Calculated properties

| Compound | Symmetry | Case | Method | Remark | Result | measured |
|---|---|---|---|---|---|---|
| Ga6N2As3Sb | P3m1 | - | PET-MAD-S 1.6 (machine-learned potential) | - | G_Hill 33.88 GPa; E_VRH 88.69 GPa; stiffness matrix element C11 114.2 GPa; stiffness matrix element C12 64.82 GPa; stiffness matrix element C13 43.34 GPa; stiffness matrix element C33 168.0 GPa | - |
| Au5CuSn2 | Pmm2, orthorhombic | - | DFT-PBEsol | doubtful: it includes the strain energy of another functional's geometry | E_f -0.04 eV atom⁻¹ | - |
| ordered Hf0.375Zr0.625N | P-6m2, hexagonal | +0.75% [0001] uniaxial strain | DFT-r2SCAN | - | average lateral strain -0.136 % | - |
| C4Mo3Si2Zr3 | P-3m1, trigonal | - | revPBE | doubtful: it includes the strain energy of another functional's geometry | E_f -0.51 eV atom⁻¹ | - |
| cubic Mg2Sn | - | 3 GPa | DFT-PBEsol | - | lowest zone-centre optic mode frequency (negative when imaginary) 212.5 cm-1 | - |
| AsGaInN | P3m1, trigonal | - | DFT-PBEsol | - | E_f -0.04 eV atom⁻¹ | - |
| AlGa5Sb6 | P31m, trigonal | - | HSE06@PBE | - | calculated smallest valence-to-conduction band gap at the same k-point 0.708 eV | - |
| wurtzite GaN | - | -0.5% [0001] uniaxial strain | Tersoff (force field) | - | cell volume per atom 11.3 Å3/atom | unstrained GaN (P63mc): volume = 11.52 Å³/atom (diffraction) |